Simulation summary

r²SCAN+D4 gives Ga₈Si₄₈Te₇ (R3m) a cell volume per atom of 22.4 A^3/atom.

DFT (r2SCAN) gives Nd₂Ni₂In (Cmmm) a cell volume per atom of 22.0 A^3/atom.

DFT (r2SCAN) predicts that ScHf₂Ti₆N₉ (R3̄) has a cell volume per atom of 10.2 A^3/atom.

DFT (r2SCAN) gives GdCu₁₁(BO₄)(PO₄)₃ (Cm) a cell volume per atom of 11.9 A^3/atom.

DFT (r2SCAN) predicts that Gd₃O(CO₃)₃(OH) (P31c) has a cell volume per atom of 11.2 A^3/atom.

r²SCAN+rVV10 predicts that SiTe₂ (silicon ditelluride) (I4̄2d) has a cell volume per atom of 33.2 A^3/atom.

DFT (r2SCAN) gives Au₂InAl₂Sn (P4̄m2) a cell volume per atom of 21.0 A^3/atom.

DFT (r2SCAN) gives Sr₅LaV₂O₇N₃ (P1̄) a cell volume per atom of 15.2 A^3/atom.

DFT (r2SCAN) gives Sr₂CaPtSbTe₂ (P6₃/mmc) a cell volume per atom of 31.5 A^3/atom.

DFT (r2SCAN) gives LaHfTaO₆ (P2₁2₁2₁) a cell volume per atom of 13.4 A^3/atom.

DFT (r2SCAN) gives ZnIr₂S₄ (Pnma) a cell volume per atom of 17.2 A^3/atom.

DFT (r2SCAN) predicts that CsAs₂S₃ (Pmmn) has a cell volume per atom of 33.0 A^3/atom.

DFT (r2SCAN) gives Ni17CuSn4Se4 (P4mm) a cell volume per atom of 13.6 A^3/atom.

r²SCAN+rVV10 predicts that Rb₂CuP (Cmcm) has a cell volume per atom of 28.4 A^3/atom.

r²SCAN+U predicts that Ba4La2Fe3CrO12F2 (Pmma) has a cell volume per atom of 14.2 A^3/atom.

r²SCAN+rVV10 gives BaBiInS₄ (Pnma) a cell volume per atom of 25.2 A^3/atom.

hybrid DFT (HSE06) gives HgScO₂ (P2/m) a cell volume per atom of 17.8 A^3/atom.

DFT (r2SCAN) gives Li₄MgN₂ (R3̄m) a cell volume per atom of 10.8 A^3/atom.

DFT (r2SCAN) gives Mn₈SnC₄ (I4/m) a cell volume per atom of 11.3 A^3/atom.

hybrid DFT (HSE06) gives Ag₂CuPS₄ (I4̄2m) a cell volume per atom of 20.4 A^3/atom.

hybrid DFT (HSE06) predicts that Si3C2N6 (R-3c) has a cell volume per atom of 8.8 A^3/atom.

In the lab, TaNi3 (I4/mmm) shows a volume of 12.26 Å³/atom (diffraction). DFT (r2SCAN) predicts that D022 TaNi3 (I4/mmm) has a cell volume per atom of 12.0 A^3/atom.

In experiments on NiGe (Pnma), the volume is 13.40 Å³/atom (diffraction). DFT (r2SCAN) predicts that NiGe (P63/mmc) has a cell volume per atom of 13.8 A^3/atom.

DFT (r2SCAN) gives ZrNb₂C₂ (R3̄m) a cell volume per atom of 13.7 A^3/atom.